Simulation summary

r²SCAN predicts that the random-alloy phase of LaSc₀.₅Rh₀.₅O₃ (Pnma) has a volume of 13 Å³/atom.
r²SCAN predicts that Na₂ZrSe₃ (C2/m) has a volume of 24 Å³/atom. Experimentally, it has a volume of 23.81 Å³/atom (diffraction).
r²SCAN gives scheelite lutetium orthovanadate a volume of 11 Å³/atom. When LuVO4 (I41/amd) is measured, the volume is 12.80 Å³/atom (298 K, diffraction).
r2SCAN+rVV10 gives RbTlZrS₃ (P2₁/m) a volume of 26 Å³/atom.
r²SCAN predicts that a random alloy of Al1.5Y0.5O3 (R-3c) (remark: The cell didn't keep the structure that is given, since its atoms moved up to 1.3 Å from their sites, so its values are those of a distorted form) has a volume of 10 Å³/atom.
r²SCAN gives Ga₃AlP₄ (P4̄3m) a volume of 20 Å³/atom.
r²SCAN predicts that the random-alloy phase of Lu₂RuSnO₇ (Fd3̄m) has a volume of 12 Å³/atom.
r²SCAN gives the random-alloy phase of Ga₁.₈₃₃Gd₀.₁₆₇O₃ (C2/m) a volume of 11 Å³/atom.